formula & symmetry & theory & theoretical band gap [eV] & experiment \\
\hline
KCu3S2 & C2/m & r2SCAN+rVV10 & 0.77 & band gap = 1.46 eV (powder, UV-vis absorption) \\